Ga3ZnHf3 (space group No. 12), point defect Ge_Ga (next to 1 Ga, 5 Hf and 3 Zn), 1 in 18 by r²SCAN -> unit-cell edge length a 10.11 angstrom, b-axis lattice constant 3.946 angstrom, unit cell dimension c 13.13 angstrom, mean dopant–neighbour distance over the 9 closest atoms 2.722 angstrom, relative variation of the volume per atom -0.011 %
H3GaNF3 (space group No. 39) by r²SCAN -> unit-cell edge length a 5.454 angstrom, b-axis lattice constant 5.453 angstrom, unit cell dimension c 9.627 angstrom, ρ 3.335 g/cm³, nearest-neighbor distance averaged over all atoms 1.460 angstrom, mean bond length at the Ga site for 6-fold coordination 1.929 angstrom; vs experiment: a = 5.446, b = 5.446, c = 9.866 Å (diffraction, on the paper's own axes)
TaW3S7Te (space group P3m1), Cl substituting for S (site 3 of 7), 1 in 28 by r2SCAN+D3(BJ) -> unit-cell edge length a 3.251 angstrom, unit cell dimension c 25.05 angstrom, mean dopant–neighbour distance over the 3 closest atoms 2.506 angstrom, relative variation of the volume per atom -0.155 %
AlB2-type YB2, point defect Se_B, 1 in 36 by r²SCAN -> unit-cell edge length a 3.309 angstrom, unit cell dimension c 3.900 angstrom, mean dopant–neighbour distance over the 3 closest atoms 2.198 angstrom, relative variation of the volume per atom 1.452 %
Ir5CrSc2B2 (space group No. 127), point defect Mo_Cr, 1 in 4 by r²SCAN -> unit-cell edge length a 9.344 angstrom, unit cell dimension c 3.098 angstrom, mean dopant–neighbour distance over the 8 closest atoms 2.636 angstrom, relative variation of the volume per atom 0.960 %
Pd2Se3 (space group No. 167) by PBEsol -> unit-cell edge length a 6.466 angstrom, unit cell dimension c 16.41 angstrom
ordered Ta0.5Nb0.5W3 (space group No. 123), point defect Hf_Ta, 1 in 4 by r²SCAN -> unit-cell edge length a 4.524 angstrom, unit cell dimension c 6.397 angstrom, mean dopant–neighbour distance over the 8 closest atoms 2.796 angstrom, relative variation of the volume per atom 0.384 %
AlPtMo3Ti3 (space group No. 146), point defect Ga_Al, 1 in 4 by r²SCAN -> unit-cell edge length a 7.055 angstrom, unit cell dimension c 8.655 angstrom, mean dopant–neighbour distance over the 12 closest atoms 2.797 angstrom, relative variation of the volume per atom -0.140 %